{"formula": "HgSn4", "sg": "P6/mmm, #191", "xc": "r2SCAN meta-GGA", "rms electron velocity at the Fermi level [10⁵ m/s]": 13.42, "plasma frequency along the a axis [eV]": 8.79, "ωp,b [eV]": 8.79, "Drude plasma frequency for E ∥ c [eV]": 8.02}
{"formula": "Mg3Sb2Se6", "sg": "C2/m, #12", "xc": "r2SCAN meta-GGA", "bulk modulus B [GPa]": 43}
{"formula": "Ag3Cd3Ga4Te10", "sg": "R32, #155", "xc": "r²SCAN+rVV10", "theoretical density [g cm⁻³]": 6.15, "energy of cohesion [eV atom⁻¹]": 2.84}
{"formula": "ReCoB", "sg": "Pnma, #62", "case": "spin-restricted", "expt.": "ReCoB (Pnma): volume = 9.94 Å³/atom (diffraction)", "xc": "r2SCAN meta-GGA", "cell volume per atom [A^3/atom]": 9.8}